DFT results

monoclinic Zn2As2O7 (zinc pyroarsenate) in C2/m by r2SCAN → V/N 12 A^3/atom [expt.: Zn2As2O7 (C2/c): volume 12.13 Å³/atom (240 K, diffraction)]